DFT results

crystal & space group & case & functional & remark & result & experiment \\
\hline
Pb₄SSe₂Te & No. 10 & +0.8% biaxial strain in the (001) plane & HSE & - & calculated smallest valence-to-conduction band gap at the same k-point 0.670 eV & - \\
VW₂ & No. 164 & - & PET-OMat-S (machine-learned potential) & without LO-TO splitting & ω_max(Γ) 261 1/cm & - \\
CuNiP₂Sr₂ & No. 187 & - & HSE & - & elastic tensor component C33 120.7 GPa; elastic tensor component C44 41.29 GPa; Poisson's ratio (Voigt–Reuss–Hill average) 0.262; polycrystalline longitudinal sound velocity 5.199 km/s; polycrystalline transverse sound velocity 2.953 km/s; Debye temperature derived from elastic moduli 358.0 K & - \\
NiAs-type magnesium telluride & No. 194 & +0.5% biaxial strain in the (0001) plane & TASK & - & calculated band gap Eg 2.75 eV & unstrained MgTe (phase not stated): band gap = 3.49 eV \\
NiTi₄Zn & No. 123 & - & BEEF-vdW & - & DOS within ~0.4 eV of EF 0.898 states/eV per atom & - \\
tetracobalt nitride (Co₄N) & No. 221 & +1.5% biaxial strain in the (111) plane & r²SCAN & - & V/N 10.3 A^3/atom & - \\
zinc-blende BP & F-43m & - & PBE0 & - & calculated band gap Eg 2.67 eV & band gap = 2.0 eV (300 K) \\
InAl4N5 & Imm2 & -3% biaxial strain in the (001) plane & GGA-PBEsol & without LO-TO splitting & ω_max(Γ) 803 1/cm & - \\